| crystal | symmetry | case | method | computed bandgap energy [eV] | measured |
|---|---|---|---|---|---|
| 2H-WS2 | P63/mmc | sheet, 3 layers | HSE06@PBE | 1.74 | WS2 (single layer 1H, P63/mmc): band gap 2.4 eV (monolayer, film) |